formula & space group & system & method & result & lab value \\
\hline
C49 zirconium disilicide & - & under biaxial strain of +2.4% in the (001) plane & GGA-PBE & unit-cell parameter a 3.794 angstrom; b lattice parameter 15.15 angstrom; length of lattice vector c 3.631 angstrom; volumetric mass density 4.689 g/cm3; average nearest-neighbor distance 2.598 angstrom; minimum first-shell distance around Zr 2.748 angstrom & ZrSi2 (Cmcm): a = 3.72, b = 14.76, c = 3.67 Å (diffraction, on the paper's own axes); unstrained ZrSi2 (orthorhombic, Cmcm): density 4.87 g/cm³ \\
Mg3Al2N4 & C2/c & - & GGA-PBE & unit-cell parameter a 10.01 angstrom; b lattice parameter 7.269 angstrom; length of lattice vector c 5.493 angstrom; volumetric mass density 3.040 g/cm3; average nearest-neighbor distance 1.989 angstrom; cell angle beta (conventional cell) 90.34 ° & Mg3Al2N4 (hexagonal): density 3.05 g/cm³ \\